Computed values

formula  space group  case  functional  volume per atom [Å³ per atom]  experiment
RbMnCl3  Pm-3m  -  r²SCAN+U  26.1  -
NaSbTeSe  Cc  -  HSE06+D3  27.7  -
SmCo3B2  P6/mmm  no spin  GGA-PBE  11.1  SmCo3B2 (P6/mmm): volume = 11.29 Å³/atom (diffraction)
BiNaCs6Te  P-6  -  GGA-PBE  63.1  -